Calculations on Cu3Mn4YO12 (space group Im-3, no. 204) with PBE+U yield a volume of 10.2 Å³ per atom. When it is measured, the volume is 9.63 Å³/atom (diffraction).

With WC, we obtain for zincblende aluminum arsenide (space group F-43m, no. 216) a volume of 23.3 Å³ per atom. Measurements on it find a volume of 22.67 Å³/atom (diffraction).

Calculations on ordered AlP0.5Sb0.5 (space group R3m, no. 160) (pressurized to 8 GPa) with MACE-MPA-0 (machine-learned potential) yield a volume of 22.5 Å³ per atom.

Calculations on YNiAl (space group P-62m) with PET-OMat-S (machine-learned potential) yield a volume of 18.2 Å³ per atom.